1. trigonal GeSi5 (P3m1), under uniaxial strain of -2.4% in the [11-20] direction: GFN1-xTB (tight binding) theoretical direct band gap 0.730 eV
2. trigonal Pb3Sn3SSe5 (P3m1): TPSS (remark: doubtful: it includes the strain energy of another functional's geometry) formation energy -0.54 eV/atom
3. monoclinic H2V2O5 (C2/m): PBEsol+DMFT theoretical energy band gap 0.00 eV [observed: H2V2O5 (C2/m): optical gap 1.2 eV (nanostructure, absorption onset from reflectance)]
4. BaLuCuAlO5 (P4mm): MVS DOS within ~0.2 eV of E_F 0.079 states/eV per atom